Task: estimate the MN12-SX result for C4H8N3O4P (P1, triclinic) (3 GPa).
Answer: calculated minimum vertical band gap 4.553 eV

Q: What does PET-OMAD-S (machine-learned potential) give for Si5Se5S (Cm, monoclinic)?
A: The lowest optical phonon frequency at Γ (imaginary shown as negative) is 92.85 1/cm.

Q: What does HSE06 give for CuK5As2 (R-3m, rhombohedral) (remark: doubtful)?
A: The hole effective mass (harmonic mean over directions) is 1.284 mₑ.

In the lab, unstrained ZrSiS (P4/nmm) shows a volume of 16.86 Å³/atom (diffraction).
Task: estimate the PET-OMat-S+D3(BJ) (machine-learned potential) result for ZrSiS (P4/nmm) (-1% biaxial strain in the (110) plane).
Answer: V/N 16.3 Å3/atom

Experimentally, WSi2 (I4/mmm) has a volume of 13.48 Å³/atom (diffraction).
Q: What does r²SCAN give for C40 WSi2?
A: The V/N is 13.4 Å3/atom.

Experiment gives AlNa3F6 (P21/c) a refractive index of 1.35 (at 5000 nm).
Task: estimate the HSE06+BSE result for AlNa3F6 (I4/mmm, tetragonal).
Answer: ground-state direct-exciton binding energy 1.973 eV, EX (lowest bright state) 5.982 eV and 589 nm refractive index with excitonic contributions included 1.365

Task: estimate the HLE17 result for GaInBi2C2O2 (P3m1, trigonal).
Answer: hole effective mass (harmonic mean over directions) 0.413 mₑ

Task: estimate the r2SCAN+D3(BJ) result for C36H22Br3N10 (P-1, triclinic) (remark: without LO-TO splitting).
Answer: ω_max(Γ) 3212 1/cm

Task: estimate the HSE06 result for ordered HgSe0.8Te0.2 (R3m, rhombohedral) (-3% (0001) biaxial strain).
Answer: calculated energy gap 0.00 eV

Q: What does LDA give for La2Sc4As2S (Cm)?
A: The calculated energy gap is 0.00 eV.

Task: estimate the PET-MAD-S 1.6 (machine-learned potential) result for Al4InN2As3 (I-4m2, tetragonal).
Answer: V/N 17.8 Å3/atom

Q: What does PBEsol+D3(BJ) give for TeAsI (C2/m) (remark: doubtful: it includes the strain energy of another functional's geometry)?
A: The formation energy is -0.28 eV/atom.

Q: What does HSE12 give for La2AsTe (P63/mmc, hexagonal)?
A: The V/N is 31.9 Å3/atom.

Task: estimate the SevenNet-0 (machine-learned potential) result for ZrBaN2 (R-3m, rhombohedral).
Answer: bulk elastic modulus 134 GPa

Task: estimate the PET-OMat-S (machine-learned potential) result for Au3Pt5Co2Fe2 (Cm, monoclinic).
Answer: formation energy -0.04 eV/atom

Task: estimate the GGA-PBEsol result for KLaSeTe (R3m, rhombohedral).
Answer: bulk elastic modulus 30 GPa

Task: estimate the OFR2 result for Ag2FeSe2O6 (R-3m) (remark: not the ground state).
Answer: net magnetization 0.36 Bohr magnetons per atom

Q: What does HSE06+D3 give for C18H12N4 (P-1, triclinic) (2 GPa)?
A: The calculated energy gap is 2.12 eV.

Q: What does HSE06 give for RhLiSi2O6 (R3, rhombohedral)?
A: The calculated energy gap is 4.57 eV.

Q: What does HSE06 give for tetragonal NbGdO4 (-1.2% (001) biaxial strain)?
A: The largest atomic spin magnetic moment is 6.842 Bohr magnetons.

Task: estimate the PBEsol+SOC result for NaNdO2 (R-3m) (at 3 GPa).
Answer: D(E) averaged from about 0.2 eV below to about 0.2 eV above EF 1.059 states/eV per atom, largest atomic spin magnetic moment 2.793 Bohr magnetons and maximum absolute local orbital moment 1.680 Bohr magnetons

In experiments on ZnS (wurtzite, P63mc), the density is 4088 kg/m³ (298 K).
Task: estimate the HSE06 result for ZnS (P42/mnm, tetragonal).
Answer: calculated density 3.863 g/cm3, mean nearest-neighbor separation 2.320 Å, lattice parameter a 6.593 Å, unit-cell parameter c 3.854 Å and average of the 4 shortest interatomic distances from the Zn site 2.352 Å

Q: What does vdW-DF-C09 give for ordered Mg0.5Zn0.5Se (P3m1, trigonal) (+1.5% [0001] uniaxial strain)?
A: The hole effective mass (harmonic mean over directions) is 0.399 mₑ.

In the lab, BaTi2O5 (C2) shows an optical gap of 3.4 eV (roughly, at an unstated temperature, from the optical absorption edge, on a single crystal).
Task: estimate the GGA-PBEsol result for BaTi2O5 (Pnma) (+1.6% uniaxial strain along [010]).
Answer: calculated energy gap 2.74 eV

Task: estimate the B3PW91 result for hexaiodobenzene (C6I6).
Answer: calculated minimum vertical band gap 2.515 eV

Q: What does HSE06 give for In4BSb5 (R-3m)?
A: The D(E) averaged from about 0.2 eV below to about 0.2 eV above EF is 0.471 states/eV per atom.

Q: What does HSE06 give for In2B3N5 (I-4m2, tetragonal) (8 GPa)?
A: The electron effective mass m* is 0.32 mₑ.

Task: estimate the r2SCAN+rVV10 result for CTe2 (P42/mnm, tetragonal) (2 GPa).
Answer: calculated density 4.830 g/cm3, mean nearest-neighbor separation 1.904 Å and mean first-shell distance at the Te site 1.904 Å

Q: What does MS0 give for InSbO2 (R-3m, rhombohedral)?
A: The D(E) averaged from about 0.2 eV below to about 0.2 eV above EF is 0.150 states/eV per atom and the mean Fermi velocity ⟨vF⟩ is 12.71 10⁵ m/s.

Q: What does HSE06 give for ScAgS2O8 (C2/m, monoclinic)?
A: The calculated energy gap is 5.19 eV.

Task: estimate the r²SCAN result for NiPtFe2N (P4/mmm, tetragonal) (10 GPa).
Answer: elastic stiffness c13 189.8 GPa, elastic stiffness c33 465.9 GPa, elastic stiffness c44 101.9 GPa, largest atomic spin magnetic moment 2.803 Bohr magnetons, VRH Poisson's ratio 0.349 and polycrystalline longitudinal sound velocity 5.780 km/s

Q: What does HSE06 give for VPd2Au (R-3m)?
A: The D(E) averaged from about 0.2 eV below to about 0.2 eV above EF is 0.678 states/eV per atom and the mean Fermi velocity ⟨vF⟩ is 5.430 10⁵ m/s.